| Crystal | Space group | Case | Theory | Remark | Result | measured |
|---|---|---|---|---|---|---|
| Ba3CaO4 | Cmmm | - | DFT-PBEsol | - | volume 18.9 Å³ per atom | - |
| ZnTlAlSe3Te | P1 | - | DFT (LDA) | - | volume 25.9 Å³ per atom | - |
| AgCuSn | Cc | on the lattice of AgCuAl | SG4 | - | density of states within about 0.2 eV of the Fermi level 0.255 states/eV per atom | - |
| Pt3Zn | I4/mmm | in the unit cell of Ir3Zn | DFT-PBEsol | doubtful | Drude plasma energy (along c) 4.500 eV | - |
| B2 AuMg | Pm-3m | - | OFR2 | - | volume 17.1 Å³ per atom | volume 17.31 Å³/atom (diffraction) |
| ScPtNiSn | F-43m | - | hybrid DFT (HSE06) | - | elastic constant C44 60.39 GPa; Poisson's ratio (Hill average) 0.392 | - |
| Mg2STe | P3m1 | biaxial ε_∥ = +2.25%, (0001) plane | rSCAN | - | calculated smallest direct gap 2.192 eV | - |
| In2AlP3 | P63mc | - | DFT (r2SCAN) | - | lowest optical phonon at the zone centre (negative if imaginary) 38.03 cm⁻¹; mean lattice thermal conductivity at 300 K 34.37 W/(m K); lattice thermal conductivity across the c axis at 300 K 38.98 W/(m K); lattice thermal conductivity along the c axis at 300 K 25.16 W/(m K); mean lattice thermal conductivity at 300 K with a single isotope of each element 34.51 W/(m K) | - |
| Ti2CuNi3Al2 | P-4m2 | - | r²SCAN+rVV10 | - | formation energy -0.57 eV per atom | - |
| Sc2Se3 | Immm | ε = +1% along [010], all other strain components zero | SCAN+rVV10 | - | energy relative to the unstrained cell 0.837 meV/atom; uniaxial stress, positive in tension 1.484 GPa | - |
| Fe6GaGe | P4/mmm | - | PBEsol+DMFT | - | largest lasting moment of a d shell in the paramagnet 1.812 μB; largest instantaneous moment of a d shell 2.341 μB | - |
| CaTlSbI4Br2 | C2 | - | TASK | - | calculated band gap 3.09 eV | - |
| Ga3N2As | P3m1 | biaxial ε_∥ = -1%, (10-10) plane | PBEsol+D3(BJ) | - | density of states within about 0.4 eV of the Fermi level 0.097 states/eV per atom | - |
| K3PSe3S | Cm | - | DFT (r2SCAN) | - | static dielectric constant 8.3 | - |
| KZn2BS3Cl2 | R32 | - | DD-RSH-CAM | - | calculated band gap 5.53 eV | - |
| ZnSb2 | I4122 | - | LAK | - | calculated band gap 0.00 eV | - |